Computed values

cubic SrF2 [Fm-3m] was studied in PBE0, where its calculated electronic band gap equals 9.82 eV. H [I4/mmm] (+2.4% uniaxial strain along [001]) was studied in GW (G0W0@LDA), where its calculated electronic band gap equals 14.28 eV. In experiments on H2 (solid, P63/mmc), the optical gap is 10.9 eV (electronic excitation threshold at zero pressure). ordered Sc₀.₈In₀.₂N [No. 139] was studied in mBJ, where its calculated electronic band gap equals 1.24 eV. defect chalcopyrite CdGa₂Se₄ [No. 82] (+3% biaxial strain in the (001) plane) was studied in HSE06, where its calculated electronic band gap equals 2.29 eV. Measurements on unstrained CdGa2Se4 (I-4) find a band gap of 2.43 eV.